C14H22Cl4N4 (P-1): theory against experiment

Volume. In the lab it is 10.56 Å³/atom (295 K, diffraction) and 10.45 Å³/atom (295 K, diffraction). Calculations give 10.01 Å³/atom with r²SCAN+rVV10.